NiGeF₆ in R-3, rhombohedral by GGA-PBEsol → Voigt–Reuss–Hill shear modulus 38.25 GPa, isotropic Young's modulus in the Voigt–Reuss–Hill (VRH) scheme 86.68 GPa, highest spin magnetic moment among all atomic sites 1.700 Bohr magnetons, Voigt-Reuss-Hill Poisson ratio ν_VRH 0.133, speed of sound (longitudinal, polycrystalline) 4.534 km/s, speed of sound (shear waves, polycrystal) 2.950 km/s
Ti₃CN₂ in Cm, monoclinic by PET-OMAD-S (machine-learned potential) → Voigt–Reuss–Hill shear modulus 105.7 GPa, isotropic Young's modulus in the Voigt–Reuss–Hill (VRH) scheme 276.8 GPa, Voigt-Reuss-Hill Poisson ratio ν_VRH 0.309, speed of sound (longitudinal, polycrystalline) 8.571 km/s, speed of sound (shear waves, polycrystal) 4.507 km/s, Debye temperature ΘD from the average sound velocity 702.1 K
AgMnInS3 in P1 by GGA-PBEsol → Voigt–Reuss–Hill shear modulus 15.26 GPa, isotropic Young's modulus in the Voigt–Reuss–Hill (VRH) scheme 42.30 GPa, highest zone-center phonon frequency of the computed cell 333.4 1/cm, highest spin magnetic moment among all atomic sites 3.956 Bohr magnetons, Voigt-Reuss-Hill Poisson ratio ν_VRH 0.386, speed of sound (longitudinal, polycrystalline) 4.216 km/s
Cd5Mn3Se4Te4 in R3m by MACE-MPA-0 (machine-learned potential) (remark: not the ground state) → Voigt–Reuss–Hill shear modulus 12.75 GPa, isotropic Young's modulus in the Voigt–Reuss–Hill (VRH) scheme 34.45 GPa, elastic stiffness coefficient c11 61.03 GPa, elastic stiffness coefficient c12 30.91 GPa, elastic stiffness coefficient c13 25.13 GPa, elastic stiffness coefficient c33 62.58 GPa
HfRhPtIn in I-4m2, tetragonal by PET-OMat-S (machine-learned potential) → Voigt–Reuss–Hill shear modulus 65.53 GPa, isotropic Young's modulus in the Voigt–Reuss–Hill (VRH) scheme 174.3 GPa, elastic stiffness coefficient c11 219.5 GPa, elastic stiffness coefficient c12 141.8 GPa, elastic stiffness coefficient c13 139.3 GPa, elastic stiffness coefficient c33 257.9 GPa
Nb3Ru in P4/mmm by PET-OMAD-S (machine-learned potential) → Voigt–Reuss–Hill shear modulus 57.76 GPa, isotropic Young's modulus in the Voigt–Reuss–Hill (VRH) scheme 157.2 GPa, elastic stiffness coefficient c11 278.2 GPa, elastic stiffness coefficient c12 161.9 GPa, elastic stiffness coefficient c13 125.4 GPa, elastic stiffness coefficient c33 308.3 GPa
Ra₂LuBiO₆ in Fm-3m, cubic by GGA-PBEsol → Voigt–Reuss–Hill shear modulus 79.09 GPa, isotropic Young's modulus in the Voigt–Reuss–Hill (VRH) scheme 196.9 GPa, Voigt-Reuss-Hill Poisson ratio ν_VRH 0.245, speed of sound (longitudinal, polycrystalline) 4.883 km/s, speed of sound (shear waves, polycrystal) 2.839 km/s
LaAg₄In in F-43m, cubic by GGA-PBEsol → Voigt–Reuss–Hill shear modulus 37.26 GPa, isotropic Young's modulus in the Voigt–Reuss–Hill (VRH) scheme 98.46 GPa, elastic stiffness coefficient c11 128.2 GPa, elastic stiffness coefficient c12 73.53 GPa, elastic stiffness coefficient c44 45.83 GPa, Voigt-Reuss-Hill Poisson ratio ν_VRH 0.321
PtPdAgIn in Pmmm by PET-OMAD-S (machine-learned potential) → Voigt–Reuss–Hill shear modulus 53.84 GPa, isotropic Young's modulus in the Voigt–Reuss–Hill (VRH) scheme 144.9 GPa, Voigt-Reuss-Hill Poisson ratio ν_VRH 0.346, speed of sound (longitudinal, polycrystalline) 4.131 km/s, speed of sound (shear waves, polycrystal) 2.003 km/s, Debye temperature ΘD from the average sound velocity 264.8 K
Ba₂SrS₃ in P-3m1, trigonal by MACE-MPA-0 (machine-learned potential) → Voigt–Reuss–Hill shear modulus 27.11 GPa, isotropic Young's modulus in the Voigt–Reuss–Hill (VRH) scheme 67.50 GPa, elastic stiffness coefficient c11 78.01 GPa, elastic stiffness coefficient c12 24.91 GPa, elastic stiffness coefficient c13 29.36 GPa, elastic stiffness coefficient c33 73.81 GPa
TaMoRu₃Rh₃ in P-6m2, hexagonal by PET-OMAD-S (machine-learned potential) → Voigt–Reuss–Hill shear modulus 140.3 GPa, isotropic Young's modulus in the Voigt–Reuss–Hill (VRH) scheme 360.9 GPa, elastic stiffness coefficient c11 468.0 GPa, elastic stiffness coefficient c12 190.8 GPa, elastic stiffness coefficient c13 171.5 GPa, elastic stiffness coefficient c33 533.0 GPa
MgHgGe₂As₃P in P1, triclinic by GGA-PBEsol → Voigt–Reuss–Hill shear modulus 28.00 GPa, isotropic Young's modulus in the Voigt–Reuss–Hill (VRH) scheme 72.90 GPa, Voigt-Reuss-Hill Poisson ratio ν_VRH 0.302, speed of sound (longitudinal, polycrystalline) 4.272 km/s, speed of sound (shear waves, polycrystal) 2.276 km/s
Pd₃PtTe₄ in C2/m, monoclinic by PET-MAD-S 1.6 (machine-learned potential) → Voigt–Reuss–Hill shear modulus 11.69 GPa, isotropic Young's modulus in the Voigt–Reuss–Hill (VRH) scheme 33.65 GPa, highest zone-center phonon frequency of the computed cell 153.5 1/cm, energy relative to the composition-weighted average of PdTe and PtTe in their P63/mmc forms -7.719 meV per atom, Voigt-Reuss-Hill Poisson ratio ν_VRH 0.440, speed of sound (longitudinal, polycrystalline) 3.360 km/s
BaGa₂SeSTe₂ in Ama2, orthorhombic by PET-MAD-S 1.6 (machine-learned potential) → Voigt–Reuss–Hill shear modulus 15.35 GPa, isotropic Young's modulus in the Voigt–Reuss–Hill (VRH) scheme 38.79 GPa, highest zone-center phonon frequency of the computed cell 337.8 1/cm, energy relative to the composition-weighted average of BaGa₂Se₂Te₂ and BaGa₂S₂Te₂ in their Cccm forms 1.038 meV per atom, Voigt-Reuss-Hill Poisson ratio ν_VRH 0.263, speed of sound (longitudinal, polycrystalline) 3.171 km/s
KBiIn2I5Cl in P1 by PET-MAD-S 1.6 (machine-learned potential) → Voigt–Reuss–Hill shear modulus 2.16 GPa, isotropic Young's modulus in the Voigt–Reuss–Hill (VRH) scheme 6.03 GPa, Voigt-Reuss-Hill Poisson ratio ν_VRH 0.398, speed of sound (longitudinal, polycrystalline) 1.730 km/s, speed of sound (shear waves, polycrystal) 0.711 km/s, Debye temperature ΘD from the average sound velocity 67.52 K
Hf₂Pd₃PtAu₂ in C222, orthorhombic by PET-OMAD-S (machine-learned potential) → Voigt–Reuss–Hill shear modulus 78.07 GPa, isotropic Young's modulus in the Voigt–Reuss–Hill (VRH) scheme 205.9 GPa, highest zone-center phonon frequency of the computed cell 181.4 1/cm, energy relative to the composition-weighted average of HfPd₂Au and HfPt₂Au in their I4/mmm forms -5.406 meV per atom, Voigt-Reuss-Hill Poisson ratio ν_VRH 0.319, speed of sound (longitudinal, polycrystalline) 4.258 km/s
Pb₄CdTeSe₄ in I4/m, tetragonal by PET-MAD-S 1.6 (machine-learned potential) → Voigt–Reuss–Hill shear modulus 18.92 GPa, isotropic Young's modulus in the Voigt–Reuss–Hill (VRH) scheme 49.61 GPa, elastic stiffness coefficient c11 88.11 GPa, elastic stiffness coefficient c12 26.25 GPa, elastic stiffness coefficient c13 15.29 GPa, elastic stiffness coefficient c33 104.3 GPa
BaCd₂O₃ in P-3m1, trigonal by MACE-MPA-0 (machine-learned potential) → Voigt–Reuss–Hill shear modulus 27.95 GPa, isotropic Young's modulus in the Voigt–Reuss–Hill (VRH) scheme 76.42 GPa, elastic stiffness coefficient c11 140.5 GPa, elastic stiffness coefficient c12 86.68 GPa, elastic stiffness coefficient c13 66.27 GPa, elastic stiffness coefficient c33 143.3 GPa
rock-salt rubidium iodide by GGA-PBEsol → Voigt–Reuss–Hill shear modulus 5.30 GPa, isotropic Young's modulus in the Voigt–Reuss–Hill (VRH) scheme 13.71 GPa, elastic stiffness coefficient c11 27.36 GPa, elastic stiffness coefficient c12 2.93 GPa, elastic stiffness coefficient c44 2.79 GPa [measured: shear modulus 5.03 GPa, Young's modulus 13.04 GPa (NaCl structure, polycrystal, 298 K, Voigt-Reuss-Hill average of single-crystal constants, from single-crystal elastic constants), C11 25.6 GPa (single crystal, 298 K, adiabatic), C12 3.82 GPa (cubic, single crystal, 300 K), C44 2.81 GPa (rock salt, single crystal)]
In4GaP2As3 in R3m by PET-OMat-S (machine-learned potential) → Voigt–Reuss–Hill shear modulus 28.63 GPa, isotropic Young's modulus in the Voigt–Reuss–Hill (VRH) scheme 72.66 GPa, elastic stiffness coefficient c11 95.83 GPa, elastic stiffness coefficient c12 33.05 GPa, elastic stiffness coefficient c13 27.29 GPa, elastic stiffness coefficient c33 104.7 GPa
In₂Ga₂AlAs₂Sb₃ in Cm, monoclinic by MACE-MPA-0+D3(BJ) (machine-learned potential) → Voigt–Reuss–Hill shear modulus 23.13 GPa, isotropic Young's modulus in the Voigt–Reuss–Hill (VRH) scheme 60.74 GPa, highest zone-center phonon frequency of the computed cell 316.3 1/cm, energy relative to the composition-weighted average of Ga₄AlAs₂Sb₃ and In₄AlAs₂Sb₃ in their Cm forms 3.980 meV per atom, Voigt-Reuss-Hill Poisson ratio ν_VRH 0.313, estimated Vickers hardness (empirical correlation) 3.493 GPa
Li₂MoOF₅ in Cm, monoclinic by PET-OMat-S (machine-learned potential) → Voigt–Reuss–Hill shear modulus 30.72 GPa, isotropic Young's modulus in the Voigt–Reuss–Hill (VRH) scheme 76.52 GPa, Voigt-Reuss-Hill Poisson ratio ν_VRH 0.245, speed of sound (longitudinal, polycrystalline) 4.996 km/s, speed of sound (shear waves, polycrystal) 2.902 km/s, Debye temperature ΘD from the average sound velocity 428.9 K
VPd₆In in P4/mmm, tetragonal by PET-OMat-S (machine-learned potential) → Voigt–Reuss–Hill shear modulus 63.31 GPa, isotropic Young's modulus in the Voigt–Reuss–Hill (VRH) scheme 167.4 GPa, elastic stiffness coefficient c11 219.2 GPa, elastic stiffness coefficient c12 129.2 GPa, elastic stiffness coefficient c13 126.2 GPa, elastic stiffness coefficient c33 207.7 GPa
Ga₂AlAsTe₃ in Cm, monoclinic by GGA-PBEsol → Voigt–Reuss–Hill shear modulus 24.48 GPa, isotropic Young's modulus in the Voigt–Reuss–Hill (VRH) scheme 61.17 GPa, Voigt-Reuss-Hill Poisson ratio ν_VRH 0.249, speed of sound (longitudinal, polycrystalline) 3.726 km/s, speed of sound (shear waves, polycrystal) 2.154 km/s